First-principles data

Experimentally, Ni (Fm-3m) has a volume of 10.94 Å³/atom (293 K, diffraction). According to GGA-PBE, Ni in Fm-3m has an average volume per atom of 10.9 Å^3/atom.

At the SCAN level, Al2GaInO6 in R3 (uniaxial [0001] strain of +1.6%) shows a calculated bandgap energy of 3.47 eV.

At the r2SCAN meta-GGA level, CoGeNiSi in Pmm2 ((100)-plane biaxial strain: -1%) shows an average volume per atom of 11.8 Å^3/atom.

According to DFT-LDA, HfN in P-6m2 has a mean density of states in a window of roughly ±0.2 eV centred on EF of 0.745 states/eV per atom.

Measurements on AlSb (F-43m) find a volume of 28.86 Å³/atom (diffraction). According to GGA-PBEsol, wurtzite AlSb in P63mc (input geometry: Cmc2_1, No. 36) has an average volume per atom of 30.2 Å^3/atom.

According to HSE06@PBE, Li2BiF5 in I4/m (remark: doubtful: the cell may not be fully relaxed) has a calculated bandgap energy of 5.30 eV.

According to DFT-LDA, InGaSb2 in P3m1 (remark: without LO-TO splitting) has a maximum zone-center phonon frequency (no LO-TO splitting) of 214 cm⁻¹.

At the GGA-PBE level, AlAs2In2Sb in Imm2 shows a ΔEf of -0.22 eV per atom.

According to LAK, FeLiNb2O6 in Pmm2 (at 8 gigapascals) has a calculated bandgap energy of 0.00 eV.

According to vdW-DF-C09, SnSeTe in P63mc has an average volume per atom of 28.3 Å^3/atom.

At the GGA-PBE level, AlAs3GaIn in P3m1 (-4.5% (0001) biaxial strain, out-of-plane dimension fixed) shows an E(ε) − E(0) of 52.70 meV atom⁻¹ and a mean in-plane normal stress in the tension-positive convention of -7.990 GPa.

At the GGA-PBEsol level, PdPtS2Se2 in P21/c ((001)-plane biaxial strain: -0.8%) shows an average volume per atom of 20.6 Å^3/atom.